First-principles data

Compound; Space group; Case; Functional; Remark; Volume per atom [Å3/atom]; lab value
Mn3FePt12 intermetallic; P4/mmm; -; DFT (LDA); -; 14; -
ZrWMo2N4 (zirconium tungsten molybdenum nitride); P2/m; +3% uniaxial strain along [010]; PET-MAD-S 1.6 (machine-learned potential); -; 11; -
indium; Pm-3m; -; RPBE+D3; -; 29; In (I4/mmm): volume = 25.49 Å³/atom (diffraction)
Au4C3; R-3m; at 5 GPa; DFT-PBE; -; 14; -
Sn2MgIn intermetallic; Fm-3m; -; PET-OMAD-S (machine-learned potential); -; 25; -
TlSnF3; Pm-3m; at 4.5 GPa; SevenNet-l3i5 (machine-learned potential); -; 19; -
B1 scandium nitride; -; -; DFT-PBEsol; -; 11; volume = 11.39 Å³/atom (diffraction)
GeSi13; Cm; -; MACE-MPA-0 (machine-learned potential); -; 21; -
rutile nickel fluoride; P42/mnm; -; PBE+U; -; 11; volume = 11.12 Å³/atom (diffraction)
MgCdSSe; R3m; -; PET-OMat-S+D3(BJ) (machine-learned potential); -; 25; -
Hf5Zr5Pt6 intermetallic; Amm2; +1.5% biaxial strain in the (001) plane; PET-MAD-S 1.6 (machine-learned potential); -; 20; -
Bi2 Ge1 Se2 Te2; Imm2; -; DFT (LDA); -; 30; -
rock salt tin selenide; Fm-3m; -; DFT-PBE; -; 29; volume = 27.27 Å³/atom (diffraction)
MoMn intermetallic; Cmmm; +0.5% uniaxial strain along [100]; DFT-PBEsol; -; 13; -
MgZnSn2O6 (magnesium zinc tin oxide); R3; -1.5% biaxial strain in the (0001) plane; MACE-MPA-0 (machine-learned potential); -; 12; -
MgO; Fm-3m; +1.2% biaxial strain in the (001) plane; DFT-PBE; -; 10; unstrained MgO (Fm-3m): volume = 9.35 Å³/atom (300 K, diffraction)
Mg3ZnO4 (magnesium zinc oxide); Pm-3m; +1% uniaxial strain along [110]; rigid-ion Morse (force field); -; 9; -
SnPb3Se4 (tin lead selenide); Pm-3m; -; MACE-MPA-0 (machine-learned potential); -; 30; -
K2HgAs (potassium mercury arsenide); P63/mmc; +2% biaxial strain in the (10-10) plane; PET-MAD-S 1.6 (machine-learned potential); -; 32; -
MgZnCl4; C2/m; -0.8% biaxial strain in the (100) plane; PBE+D3(BJ); -; 22; -
Ag2PdSn intermetallic; Pm; -; DFT-PBE; -; 19; -
Hf5S2Se8; P-3m1; -1.5% biaxial strain in the (0001) plane; PET-OMat-S+D3(BJ) (machine-learned potential); -; 23; -
Gd2GaAlO6 (gadolinium gallium aluminum oxide); C2/m; -; DFT-PBEsol; -; 12; -
TaVO5; Pmn21; +3% biaxial strain in the (100) plane; PET-OMat-S (machine-learned potential); -; 14; unstrained TaVO5 (Pnma): volume = 16.19 Å³/atom (diffraction)
TiVSi2; Immm; +1% uniaxial strain along [001]; MACE-MPA-0 (machine-learned potential); -; 14; -
Li2MgTl intermetallic; Fm-3m; -; SCAN; -; 18; volume = 19.68 Å³/atom (diffraction)
Fe2Co4InSi; R-3m; +3% biaxial strain in the (0001) plane; DFT-PBE; -; 13; -
scandium aluminate; Cm; -1% biaxial strain in the (100) plane; SevenNet-l3i5+D3(BJ) (machine-learned potential); -; 11; unstrained ScAlO3 (Pnma): volume = 9.30 Å³/atom (diffraction)
NaV5Nb4O18; Cm; -; PBE+U; -; 11; -
Fe1 I3 O9; P63; +2.4% uniaxial strain along [0001]; DFT-PBE; not the ground state; 16; -
ruthenium; -; +2.25% biaxial strain in the (0001) plane; DFT-PBEsol; -; 14; unstrained Ru (P63/mmc): volume = 13.57 Å³/atom (diffraction)
calcite-type InBO3; R-3c; -; PET-OMat-S (machine-learned potential); -; 11; volume = 10.36 Å³/atom (296 K, diffraction)